First-principles data

rVV10+U run on Ca2LaIn9 in I4/mmm finished: theoretical band gap = 0.00 eV
AM05 run on lanthanum aluminum fluoride (LaAlF6) in #225, uniaxial [110] strain of +2%, laterally clamped finished: theoretical band gap = 6.37 eV
HSE06 run on Hg2SnGeP4 in #82 finished: theoretical band gap = 0.64 eV
HSE06 run on Sr2Ag2PSb in #187 (remark: doubtful) finished: theoretical band gap = 0.23 eV
N12-SX run on zirconium tin selenide (ZrSn2Se6) in #164 finished: theoretical band gap = 1.13 eV
B1WC run on ordered GeSe0.5Te0.5 in #31 finished: theoretical band gap = 1.01 eV
PBEsol+DMFT run on Mn-Co-Al compound Mn4CoAl5 in #123, -0.5% (001) biaxial strain finished: theoretical band gap = 0.00 eV
BLYP run on Hf-Zn compound Hf6Zn7 in #166 finished: theoretical band gap = 0.00 eV
DD-RSH-CAM run on SrMnTeO6 in #149 finished: theoretical band gap = 5.08 eV
HSE06 run on Pt-Cu compound PtCu in #198 finished: theoretical band gap = 0.00 eV
HISS run on Dy-Cu-Pb compound DyCuPb in #129 finished: theoretical band gap = 0.00 eV
PBEsol+DMFT run on indium copper oxide (In4CuO7) in #12, P = 16 GPa finished: theoretical band gap = 1.02 eV
GW (G0W0 from r²SCAN) run on BaZrO3 in I4/mcm, +2.25% shear strain between [100] and [001] finished: theoretical band gap = 4.90 eV [experimental value: unstrained BaZrO3 (cubic perovskite, Pm-3m): band gap = 4.74 eV (UV-visible transmittance)]
r²SCAN+SOC run on MoNiAg2Al6 in Amm2, at 9 GPa finished: theoretical band gap = 0.00 eV
WC run on cesium silver copper bromide (Cs2AgCuBr6) in #139, +3% (001) biaxial strain finished: theoretical band gap = 0.17 eV
PBE0@PBE run on yttrium hafnium zirconium oxide (Y4HfZr3O14) in #166, -1.5% (0001) biaxial strain finished: theoretical band gap = 5.36 eV
PBEsol run on Au-Zn compound Au5Zn in #189, uniaxial [0001] strain of -1.5% finished: theoretical band gap = 0.00 eV
HSE06+D3 run on Lu2S3 in R-3m finished: theoretical band gap = 3.12 eV [experimental value: Lu2S3 (corundum, R-3c): band gap = 3.18 eV]
r²SCAN run on WSiO4 in #25, Pmm2 atomic arrangement with 40% mixed pairs finished: theoretical band gap = 0.00 eV
GW (G0W0 from PBEsol) run on Al4CO4 in Cmc21, +1% biaxial strain in the (001) plane finished: theoretical band gap = 5.76 eV
HSE06 run on AuPd4 in I4/mmm finished: theoretical band gap = 0.00 eV
HSEsol run on Bi2S2Te in #139 finished: theoretical band gap = 0.00 eV
LAK run on GaAl7N2As6 in #6 finished: theoretical band gap = 0.00 eV
HSE12s run on Y2Al3BN6 in #146 finished: theoretical band gap = 3.92 eV